HfSn3O8 (space group No. 47) was studied in HSE06@PBE, where its calculated band gap equals 3.05 eV.
Within HSE06@PBE, wurtzite boron nitride is found to have a calculated band gap of 6.60 eV. In experiments on BN (hexagonal, P63/mmc), the band gap is 6.5 eV (approximate).
Within DFT (r2SCAN), Ta2NbMoCo8 (space group No. 156) is found to have a calculated band gap of 0.00 eV.
Within DFT (PBE), TaVO5 (space group No. 12) is found to have a calculated band gap of 1.64 eV.
Within RPBE, matlockite (PbFCl) is found to have a calculated band gap of 3.65 eV. Experimentally, it has a band gap of 5.2 eV (single crystal, reflection spectroscopy).
A two-dimensional crystal of bismuth tellurochloride (+1.6% uniaxial strain along a shortest lattice vector) was studied in HSE06+D3(BJ), where its calculated band gap equals 2.43 eV.
Ta2VC3 (space group No. 71) (+1.2% biaxial strain in the (100) plane) was studied in DFT (PBE), where its calculated band gap equals 0.00 eV.
Within DFT-LDA, Co4NiSi10 (space group Immm) is found to have a calculated band gap of 0.00 eV.